{"formula": "rocksalt magnesium telluride", "xc": "LDA+U+SOC", "volume [Å3/atom]": 25.0, "observed": "MgTe (P63mc): volume = 33.00 Å³/atom (diffraction)"}
{"formula": "As2In5P3", "sg": "No. 119", "case": "+0.5% uniaxial strain along [100]", "xc": "DFT-PBE", "unit-cell parameter c [angstrom]": 30.13, "mass density [g/cc]": 4.888, "mean nearest-neighbor separation [angstrom]": 2.609, "smallest first-neighbour distance of phosphorus [angstrom]": 2.595, "longest P bond length in the first coordination shell [angstrom]": 2.601, "avg. transverse strain εT [%]": -0.133}
{"formula": "IrPt3Si4", "sg": "No. 6", "case": "-2.4% biaxial strain in the (010) plane", "xc": "DFT (r2SCAN)", "DOS within ~0.2 eV of EF [states/eV per atom]": 0.199, "ΔE vs. the undeformed cell [meV atom⁻¹]": 15.69, "average in-plane normal stress (+ tensile, − compressive) [GPa]": -7.492}
{"formula": "Mo5Ta", "sg": "No. 10", "xc": "PET-MAD-S 1.6 (machine-learned potential)", "volume [Å3/atom]": 16.1}
{"formula": "NbSi2W", "sg": "No. 47", "case": "at 3 GPa", "xc": "WC", "DOS within ~0.2 eV of EF [states/eV per atom]": 0.559, "average band velocity magnitude at EF [10⁵ m/s]": 6.452}
{"formula": "CGeSn2", "sg": "No. 156", "xc": "SCAN", "formation enthalpy [eV/atom]": 0.68}
{"formula": "MgO4Sn2", "sg": "No. 160", "xc": "SevenNet-0 (machine-learned potential)", "E − E(Imma) [meV atom⁻¹]": 113.0}
{"formula": "F3MgN3Pt3", "sg": "No. 6", "case": "-1% biaxial strain in the (001) plane", "xc": "PET-MAD-S 1.6 (machine-learned potential)", "ΔE vs. the undeformed cell [meV atom⁻¹]": 3.296, "average in-plane normal stress (+ tensile, − compressive) [GPa]": -3.920}
{"formula": "FeIr3", "sg": "No. 221", "xc": "SevenNet-l3i5 (machine-learned potential)", "volume [Å3/atom]": 13.8}
{"formula": "Sn2GeSiO8", "sg": "Cmmm", "case": "-1% biaxial strain in the (010) plane", "xc": "DFT-PBE", "calculated energy gap [eV]": 1.54}
{"formula": "YIn2", "sg": "P4/nmm", "xc": "DFT-PBEsol", "mass density [g/cc]": 6.955, "mean nearest-neighbor separation [angstrom]": 3.060, "a-axis length [angstrom]": 4.415, "unit-cell parameter c [angstrom]": 7.804, "average distance from the In site to its first coordination shell [angstrom]": 3.223}
{"formula": "CrHfN", "sg": "No. 65", "xc": "DFT (r2SCAN)", "remark": "doubtful: it includes the strain energy of another functional's geometry", "formation enthalpy [eV/atom]": -0.87}
{"formula": "CoIrMoNi", "sg": "No. 47", "case": "+4.5% shear strain between [100] and [001]", "xc": "DFT-PBEsol", "DOS within ~0.2 eV of EF [states/eV per atom]": 1.102, "average band velocity magnitude at EF [10⁵ m/s]": 2.438, "ΔE vs. the undeformed cell [meV atom⁻¹]": 11.53, "shear stress [GPa]": 6.528}
{"formula": "AuPd", "sg": "No. 166", "case": "+2.4% uniaxial strain along [1-100]", "xc": "DFT-PBEsol", "average band velocity magnitude at EF [10⁵ m/s]": 4.898, "ΔE vs. the undeformed cell [meV atom⁻¹]": 3.105, "uniaxial stress σ (positive in tension) [GPa]": 2.703}
{"formula": "Bi2InN3", "sg": "No. 164", "xc": "PET-MAD-S 1.6 (machine-learned potential)", "remark": "without LO-TO splitting", "top zone-centre optical mode [cm^-1]": 495}
{"formula": "N3Nb2Ru", "sg": "No. 189", "xc": "PET-OMAD-S (machine-learned potential)", "formation enthalpy [eV/atom]": -0.55}
{"formula": "CuPt-ordered AlAs2Ga", "xc": "PET-OMat-S (machine-learned potential)", "min. optical phonon freq. at Γ (imag. as negative) [cm^-1]": 64.83}
{"formula": "TiO2 (titanium dioxide)", "sg": "No. 225", "case": "on the lattice of ZrO2", "xc": "PET-OMat-S (machine-learned potential)", "min. optical phonon freq. at Γ (imag. as negative) [cm^-1]": -255.3}
{"formula": "AlGaP2", "sg": "No. 156", "xc": "RPBE", "CBM effective mass [m₀]": 0.15}
{"formula": "antifluorite magnesium plumbide", "case": "-2% uniaxial strain along [110]", "xc": "DFT-PBEsol", "remark": "without LO-TO splitting", "top zone-centre optical mode [cm^-1]": 211}
{"formula": "AlIn2O6Sc", "sg": "No. 146", "case": "+2.4% biaxial strain in the (0001) plane", "xc": "MACE-MPA-0+D3(BJ) (machine-learned potential)", "ΔE vs. the undeformed cell [meV atom⁻¹]": 14.33, "average in-plane normal stress (+ tensile, − compressive) [GPa]": 8.146}
{"formula": "KO6Ti2Y", "sg": "No. 38", "xc": "MACE-MPA-0+D3(BJ) (machine-learned potential)", "formation enthalpy [eV/atom]": -3.21}
{"formula": "La2NiS6Zn", "sg": "No. 148", "case": "+2% biaxial strain in the (0001) plane", "xc": "DFT-PBE", "volume [Å3/atom]": 20.3}
{"formula": "F5Fe4Se3", "sg": "No. 63", "xc": "PET-OMat-S (machine-learned potential)", "remark": "not the ground state; doubtful: it relaxed to a cell whose proportions differ from the given one's by over 8%", "volume [Å3/atom]": 17.8}